CdZnPt2F12 (P-1, no. 2) | SevenNet-0+D3(BJ) (machine-learned potential) | Hill-averaged shear modulus G_H: 16.15 GPa | E_VRH: 42.11 GPa
InAl2GaS6 (R3, no. 146) | MACE-MPA-0 (machine-learned potential) | Hill-averaged shear modulus G_H: 33.50 GPa | E_VRH: 88.98 GPa | elastic constant C11: 142.6 GPa | elastic constant C12: 72.73 GPa | elastic constant C13: 50.57 GPa | elastic constant C33: 144.2 GPa
Zn2NBr (Pnma, no. 62) | MACE-MPA-0+D3(BJ) (machine-learned potential) | Hill-averaged shear modulus G_H: 20.47 GPa | E_VRH: 54.70 GPa | Poisson's ratio from the Hill-averaged bulk and shear moduli: 0.336 | longitudinal wave velocity of the polycrystalline aggregate: 4.006 km s⁻¹ | S-wave velocity of the polycrystalline material: 1.991 km s⁻¹ | θ_D from the mean sound velocity: 253.6 K
Cd5HgS3Se3 (Cm, no. 8) | MACE-MPA-0 (machine-learned potential) | Hill-averaged shear modulus G_H: 13.79 GPa | E_VRH: 37.46 GPa
LaAg3Si2 (P6/mmm, no. 191) | MACE-MPA-0 (machine-learned potential) | Hill-averaged shear modulus G_H: 17.82 GPa | E_VRH: 49.90 GPa | elastic constant C11: 95.99 GPa | elastic constant C12: 82.74 GPa | elastic constant C13: 64.04 GPa | elastic constant C33: 139.6 GPa
Ru2RhCo (P2/m, no. 10) | MACE-MPA-0 (machine-learned potential) | Hill-averaged shear modulus G_H: 157.5 GPa | E_VRH: 395.8 GPa | Poisson's ratio from the Hill-averaged bulk and shear moduli: 0.257 | longitudinal wave velocity of the polycrystalline aggregate: 6.537 km s⁻¹ | S-wave velocity of the polycrystalline material: 3.741 km s⁻¹ | θ_D from the mean sound velocity: 520.6 K
Nb2HfO6 (P4_2/mnm, no. 136) | PET-OMat-S (machine-learned potential) | Hill-averaged shear modulus G_H: 96.04 GPa | E_VRH: 250.3 GPa | elastic constant C11: 304.4 GPa | elastic constant C12: 198.9 GPa | elastic constant C13: 138.3 GPa | elastic constant C33: 346.4 GPa
MgNiS2 (Fd-3m, no. 227) | PET-OMat-S (machine-learned potential) | Hill-averaged shear modulus G_H: 51.96 GPa | E_VRH: 128.3 GPa | elastic constant C11: 157.4 GPa | elastic constant C12: 42.27 GPa | elastic constant C44: 48.52 GPa
indium(II) sulfide (InS) (P6_3/mmc, no. 194) | PET-OMat-S+D3(BJ) (machine-learned potential) | Hill-averaged shear modulus G_H: 17.79 GPa | E_VRH: 44.81 GPa | elastic constant C11: 75.28 GPa | elastic constant C12: 22.86 GPa | elastic constant C13: 12.52 GPa | elastic constant C33: 44.76 GPa
BaTiGa4 (P6/mmm) | PET-OMat-S (machine-learned potential) | Hill-averaged shear modulus G_H: 26.07 GPa | E_VRH: 67.18 GPa | elastic constant C11: 82.27 GPa | elastic constant C12: 35.28 GPa | elastic constant C13: 42.55 GPa | elastic constant C33: 71.49 GPa
YSc2GaN4 (R3m, no. 160) | PET-OMAD-S (machine-learned potential) | Hill-averaged shear modulus G_H: 90.39 GPa | E_VRH: 234.1 GPa | elastic constant C11: 352.2 GPa | elastic constant C12: 127.1 GPa | elastic constant C13: 94.38 GPa | elastic constant C33: 374.4 GPa
Fe2PtNi9 (Cmmm, no. 65) | PET-OMat-S (machine-learned potential) | Hill-averaged shear modulus G_H: 89.52 GPa | E_VRH: 231.8 GPa | Poisson's ratio from the Hill-averaged bulk and shear moduli: 0.294 | longitudinal wave velocity of the polycrystalline aggregate: 5.504 km s⁻¹ | S-wave velocity of the polycrystalline material: 2.971 km s⁻¹ | θ_D from the mean sound velocity: 438.8 K
NiHgF3 (Pm-3m, no. 221) | MACE-MPA-0 (machine-learned potential) | Hill-averaged shear modulus G_H: 37.42 GPa | E_VRH: 100.5 GPa | elastic constant C11: 159.9 GPa | elastic constant C12: 79.63 GPa | elastic constant C44: 35.70 GPa | Poisson's ratio from the Hill-averaged bulk and shear moduli: 0.343
Ga3Al3PAs5 (P3m1, no. 156) | GFN1-xTB (tight binding) | Hill-averaged shear modulus G_H: 29.70 GPa | E_VRH: 76.32 GPa | elastic constant C11: 102.5 GPa | elastic constant C12: 38.03 GPa | elastic constant C13: 35.15 GPa | elastic constant C33: 110.7 GPa
SiGe (P2_1, no. 4) | DFT-r2SCAN | Hill-averaged shear modulus G_H: 62.38 GPa | E_VRH: 146.2 GPa | Poisson's ratio from the Hill-averaged bulk and shear moduli: 0.172 | Vickers hardness (empirical model): 9.419 GPa | longitudinal wave velocity of the polycrystalline aggregate: 6.061 km s⁻¹
diantimony trisulfide (Sb2S3) (R-3m, no. 166) | PET-OMat-S+D3(BJ) (machine-learned potential) | Hill-averaged shear modulus G_H: 19.92 GPa | E_VRH: 50.99 GPa | elastic constant C11: 81.45 GPa | elastic constant C12: 29.43 GPa | elastic constant C13: 24.61 GPa | elastic constant C33: 44.23 GPa
Sc3C2Br (P-3m1) | DFT-PBEsol | Hill-averaged shear modulus G_H: 71.41 GPa | E_VRH: 175.2 GPa | elastic constant C11: 243.6 GPa | elastic constant C12: 66.47 GPa | elastic constant C13: 43.29 GPa
AuIn3 (C2/m, no. 12) | PET-OMat-S (machine-learned potential) (remark: doubtful) | Hill-averaged shear modulus G_H: 8.29 GPa | E_VRH: 23.23 GPa | Poisson's ratio from the Hill-averaged bulk and shear moduli: 0.401 | longitudinal wave velocity of the polycrystalline aggregate: 2.396 km s⁻¹ | S-wave velocity of the polycrystalline material: 0.974 km s⁻¹ | θ_D from the mean sound velocity: 111.2 K
cubic perovskite lead metastannate | DFT-PBE | Hill-averaged shear modulus G_H: 81.29 GPa | E_VRH: 206.2 GPa | elastic constant C11: 264.6 GPa | elastic constant C12: 90.44 GPa | elastic constant C44: 77.66 GPa
La2YScO6 (Pm, no. 6) | SevenNet-l3i5 (machine-learned potential) | Hill-averaged shear modulus G_H: 22.92 GPa | E_VRH: 59.59 GPa
Cd2HgS3 (Imm2, no. 44) | DFT-PBE | Hill-averaged shear modulus G_H: 16.78 GPa | E_VRH: 45.49 GPa | Poisson's ratio from the Hill-averaged bulk and shear moduli: 0.356 | longitudinal wave velocity of the polycrystalline aggregate: 3.702 km s⁻¹ | S-wave velocity of the polycrystalline material: 1.752 km s⁻¹
wurtzite boron monophosphide | r2SCAN+D3(BJ) | Hill-averaged shear modulus G_H: 176.9 GPa | E_VRH: 396.1 GPa | elastic constant C11: 435.3 GPa | elastic constant C12: 59.16 GPa | elastic constant C13: 21.01 GPa [measured: BP (F-43m): shear modulus = 136 GPa, Young's modulus = 362 GPa (polycrystal, nanoindentation)]
CdHgTe2 (P-4m2, no. 115) | DFT-PBEsol | Hill-averaged shear modulus G_H: 13.96 GPa | E_VRH: 37.66 GPa | elastic constant C11: 64.54 GPa | elastic constant C12: 24.61 GPa | elastic constant C13: 36.15 GPa | elastic constant C33: 52.26 GPa
copper indium ditelluride (CuInTe2) (P3m1, no. 156) | DFT-PBE (remark: doubtful) | Hill-averaged shear modulus G_H: 17.14 GPa | E_VRH: 45.11 GPa | elastic constant C11: 67.36 GPa | elastic constant C12: 32.00 GPa | elastic constant C13: 21.52 GPa | elastic constant C33: 83.15 GPa [measured: CuInTe2 (chalcopyrite, I-42d): Young's modulus = 64 GPa (ultrasound)]